SCAN+rVV10 predicts that the (001) surface of CaMg4Pd2 in P42/mnm (6.6 Å film) (remark: doubtful) has a DOS within ~0.2 eV of EF of 0.509 states/eV per atom.
r2SCAN+rVV10 predicts that Pb3O4 in P42/mbc has a formation enthalpy of -1.2 eV atom⁻¹. Measurements on Pb3O4 (P42/mbc) find a formation enthalpy of -718.6 kJ/mol (298 K, Kubaschewski thermochemical tables).
mBEEF predicts that K₂CdPbO₄ in No. 10 has an average volume per atom of 16 Å3/atom.
DFT-HSE06 gives Sn substituting for Bi in Sc4BiAs2 in P21/m (1 in 4) a ΔE_sub of 0.3 eV.
DFT-PBEsol predicts that the (110) surface of D03-type V₃Al (6.4 Å thick film) has a surface energy γ of 2.5 J/m^2.
DFT-r2SCAN gives Hf₅Zr₃N₈O₄ in No. 44 (remark: doubtful) a hole eff. mass (directional harmonic avg.) of 0.577 m_0.
DFT-r2SCAN gives a Ca_{Y} center in YZnGa₂ in No. 123 (1/8 substitution) a cell length a of 4.233 Å, a unit-cell edge length c of 4.200 Å, a mean dopant-site bond length (CN = 12) of 2.981 Å and a volumetric strain based on volume per atom of 0.294 %.
HSEsol gives RbScHgBr₆ in No. 149 a computed Eg^dir of 3.119 eV.